Computed values

## Na3PaF8 (I4/mmm)
SevenNet-l3i5 (machine-learned potential) results
V/N: 14.0 Å³ per atom
experiment: volume 13.79 Å³/atom (diffraction)